Computed values

When yttrium dialuminide (Fd-3m) (+0.5% biaxial strain in the (001) plane) is calculated with PET-MAD-S 1.6 (machine-learned potential), the E_strained − E_unstrained is 0.532 meV/atom and the mean in-plane stress σ∥ (positive = tensile) is 0.855 GPa.
When Nb1 S6 Sn1 Ti1 (Cm) is calculated with r²SCAN (remark: doubtful), the density of states within about 0.2 eV of the Fermi energy is 0.285 states/eV per atom.
When stishovite (silica) (at 5 GPa) is calculated with revPBE+D3(BJ), the calculated min. direct gap is 5.626 eV. In experiments on SiO2 (P42/mnm) at ambient pressure, the optical gap is 8.75 eV (single crystal, 290 K, optical absorption threshold).
When N1 Sc3 Te3 (P-62m) is calculated with PBE, the V/N is 25.1 Å3/atom.
When NiAs-type aluminum arsenide is calculated with MS2, the density of states within about 0.2 eV of the Fermi energy is 0.149 states/eV per atom.
We ran PBEsol on bismutocolumbite (bismuth niobate) and found that its calculated E_gap is 2.97 eV. Measurements on it find a band gap of 3.08 eV (powder, diffuse reflectance).
We ran LDA on O6 Sn1 Sr2 Ti1 (I4/m) (+1.5% uniaxial strain along [001], other dimensions held) and found that its electron band mass is 0.56 m0.
When Hf1 N3 Nb2 (P-3m1) (on the lattice of HfZr2N3) is calculated with PBEsol, the density of states within about 0.2 eV of the Fermi energy is 0.458 states/eV per atom.
We ran PBEsol on RhCo2 (P-3m1) and found that its density of states within about 0.2 eV of the Fermi energy is 1.292 states/eV per atom, its average vF is 3.078 10⁵ m/s, its spin polarisation near the Fermi level is -36.96 % and its largest local magnetic moment (spin contribution) is 1.808 Bohr magnetons.
When CdHgS2 (P-4m2) is calculated with PBE+D3, the V/N is 25.1 Å3/atom.
When Fe3Co3Ga2C (P4mm) is calculated with PET-OMat-S (machine-learned potential) (remark: without LO-TO splitting), the highest optical phonon frequency at Γ is 652 cm^-1.
We ran HSE06@PBE on thortveitite-type magnesium pyroarsenate and found that its calculated E_gap is 5.15 eV.
We ran PBEsol on Au1 Li2 Sn1 (F-43m) (at 6 GPa) and found that its V/N is 15.6 Å3/atom. Experiment gives Au1 Li2 Sn1 (F-43m) at ambient pressure a volume of 16.68 Å³/atom (diffraction).
When ZrTa2N3 (C2/m) (-0.75% uniaxial strain along [001]) is calculated with PET-OMat-S (machine-learned potential), the V/N is 11.2 Å3/atom.
We ran GLLB-SC on T2-MgAl2C2 (P-3m1) (-0.8% biaxial strain in the (11-20) plane) and found that its calculated E_gap is 3.11 eV.
When Eu1 Ge4 Rh6 (P-6m2) is calculated with PBE+U, the largest local magnetic moment (spin contribution) is 6.690 Bohr magnetons.
We ran rSCAN on NaCl-type scandium antimonide and found that its calculated E_gap is 0.00 eV.
We ran PBE on Al1 Cu1 In1 (Amm2) (+1.5% uniaxial strain along [100]) and found that its V/N is 17.7 Å3/atom.
When Co1 Ge2 Na2 O6 (Fdd2) is calculated with PBE+U, the formation enthalpy is -2.01 eV atom⁻¹.
When Ga2 In1 Sb3 (P3m1) is calculated with PET-OMAD-S (machine-learned potential), the shear modulus (VRH average) is 22.90 GPa, the Hill Young's modulus EH is 58.66 GPa, the elastic constant C11 is 79.60 GPa, the elastic constant C12 is 28.66 GPa, the elastic constant C13 is 24.15 GPa and the elastic constant C33 is 88.41 GPa.
We ran PBEsol on Al3 Ga1 In2 N6 (Cm) (-1.2% uniaxial strain along [100]) and found that its E_strained − E_unstrained is 1.325 meV/atom and its uniaxial stress σ (positive in tension) is -2.814 GPa.
We ran SevenNet-0 (machine-learned potential) on KMnH3 (Pm-3m) (on the lattice of RbMnH3) and found that its K0 is 22 GPa.
We ran PBEsol on Al2 Ga1 P3 (P3m1) (on the lattice of GaAl2As3) and found that its lowest optical-branch frequency at the BZ center (negative for an imaginary mode) is 88.26 cm^-1, its average high-frequency dielectric constant is 9.732 and its directionally averaged long-wavelength refractive index is 3.120.
We ran PBE on Cu2 Mg1 O4 Si1 (P-3m1) and found that its formation enthalpy is -1.30 eV atom⁻¹.
We ran PBEsol on Ga3InSb4 (P3m1) and found that its lowest optical-branch frequency at the BZ center (negative for an imaginary mode) is 29.11 cm^-1.
We ran GFN1-xTB (tight binding) on B20 CoSi (P213) and found that its V/N is 11.5 Å3/atom.
When Ge1 Se4 Sn1 (Imma) (on the lattice of TiSnSe4) is calculated with r²SCAN, the mean nearest-neighbour distance is 2.606 Å and the ⟨d⟩ from the Ge site to its 6 NNs is 2.584 Å.
We ran PBE on ZrSi2O6 (C2) and found that its calculated E_gap is 5.34 eV.
We ran GLLB-SC on SnSi5C6 (P3m1) (+1.2% biaxial strain in the (0001) plane) and found that its calculated E_gap is 2.06 eV.
We ran PBE+rVV10L on rock-salt indium nitride (Fm-3m) and found that its formation enthalpy is 0.20 eV atom⁻¹. When InN (wurtzite, P63mc) is measured, the formation enthalpy is -4.6 kcal/mol, or -0.0997 eV/atom (298 K).
When Fe1 Mn1 Ni6 (P4/mmm) (+2.4% biaxial strain in the (001) plane, other dimensions held) is calculated with MEAM (force field), the E_strained − E_unstrained is 14.81 meV/atom and the mean in-plane stress σ∥ (positive = tensile) is 8.267 GPa.
When Ag1 Cs4 Li1 O8 V2 (Cm) (-3% uniaxial strain along [100]) is calculated with PBEsol, the longest Li bond length in the first coordination shell is 2.060 Å and the average transverse strain is 1.039 %.